Formula	Space group	Method	Formation energy from the elements [eV/atom]	expt.
Cu₂CdGeTeS₃	Cm	DFT (r2SCAN)	-0.42	-
Bi₃AsTe₆	R3m	r2SCAN+rVV10	-0.18	-
Ti₆NiBi₂	P6̄2m	DFT (r2SCAN)	-0.25	-
LiBaBS₃	P2₁/c	DFT (r2SCAN)	-1.50	-
BiZnO₂F	P4mm	r2SCAN+rVV10	-1.84	-
Bi₂Ge₂Te₅	R3m	r2SCAN+rVV10	-0.14	Bi2Ge2Te5 (P-3m1): formation enthalpy -210 kJ/mol (powder, 298 K, EMF of concentration cells)
BaAg₂GeSe₄	I222	r2SCAN+rVV10	-0.84	-
SrBiO₂Br	Cmcm	DFT (r2SCAN)	-2.14	-